Calculated properties

## Ag3AsS4 (Pmn21)
HSE06 hybrid DFT results
calculated minimum direct band gap: 1.73 eV

## orthorhombic Mg2HgTe3 (Cmc2_1, No. 36)
HSE06 hybrid DFT results
calculated minimum direct band gap: 2.13 eV
calculated E_g (with SOC): 1.84 eV

## rhombohedral Sr3InIrO6 (R-3c, No. 167)
r2SCAN meta-GGA results
calculated minimum direct band gap: 1.76 eV

## monoclinic Sn2O3 (P2_1/c, No. 14)
HSE06 hybrid DFT results
calculated minimum direct band gap: 2.65 eV
crystal density: 6.18 g/cm3
decomposition energy (negative if stable): 10 meV atom⁻¹

## Ba2YNbO6 (Fm-3m)
r²SCANh results
calculated minimum direct band gap: 4.38 eV
calculated E_g (with SOC): 4.35 eV
crystal density: 6.10 g/cm3
decomposition energy (negative if stable): -69 meV atom⁻¹
experiment: band gap 3.8 eV (powder, diffuse reflectance), density 6.11 g/cm³

## tetragonal CaBeTe2 (I-42d, No. 122)
HSE06 hybrid DFT results
calculated minimum direct band gap: 2.49 eV
calculated E_g (with SOC): 2.38 eV

## Y2ZrO5 (Pnma)
HSE06 hybrid DFT results
calculated minimum direct band gap: 4.71 eV

## orthorhombic Cu2GeO3 (Cmc2_1, No. 36)
HSE06 hybrid DFT results
calculated minimum direct band gap: 2.10 eV
calculated E_g (with SOC): 1.85 eV